Simulation summary

Formula	Symmetry	Theory	Result	experiment
CsCuSe3	C2/c	DFT-r2SCAN	density ρ 4.18 g/cm^3; ΔE vs. competing phases 100 meV/atom; atomization energy per atom 2.94 eV/atom; electronic density of states at the Fermi level N(E_F) 0.25 per eV per atom	-
monoclinic strontium lanthanum phosphide Sr3LaP3	Cc	DFT-r2SCAN	mean atomic volume 28.0 Å3/atom	-
monoclinic CCa2Mn2Si2	C2/m	DFT-r2SCAN	E_form -0.38 eV/atom	-
tetragonal cesium sodium sulfide CsNaS	P4/nmm	DFT-PBE	density ρ 3.34 g/cm^3; ΔE vs. competing phases -25 meV/atom; atomization energy per atom 2.70 eV/atom	-
tetragonal H10Hf3Si2W5	P4mm	DFT-r2SCAN	E_form -0.19 eV/atom	-
Y2RhSi2	C2/m	DFT-r2SCAN	density ρ 5.70 g/cm^3; ΔE vs. competing phases -5 meV/atom; atomization energy per atom 5.64 eV/atom; electronic density of states at the Fermi level N(E_F) 0.40 per eV per atom	-
tetragonal calcium yttrium rhodium germanide CaYRh4Ge4	P4/mmm	DFT-r2SCAN	magnetic moment per atom 0.00 μ_B/atom	-
CF-type Al2CaO4	-	DFT-r2SCAN	mean atomic volume 9.4 Å3/atom	Al2CaO4 (P21/c): volume 12.73 Å³/atom (diffraction)
Ce2AuN2Br	P4/nmm	DFT-r2SCAN	magnetic moment per atom 0.00 μ_B/atom	-
NaVH4	P-6	DFT-r2SCAN	density ρ 2.60 g/cm^3; ΔE vs. competing phases 59 meV/atom; atomization energy per atom 2.69 eV/atom	-
orthorhombic GeTe2	Pna21	HSEsol	computed min. direct gap 1.05 eV; density ρ 5.54 g/cm^3	-
orthorhombic rubidium silver chloride RbAg2Cl3	Cmc21	DFT-HSE06	computed min. direct gap 3.43 eV; density ρ 3.44 g/cm^3; ΔE vs. competing phases 7 meV/atom	-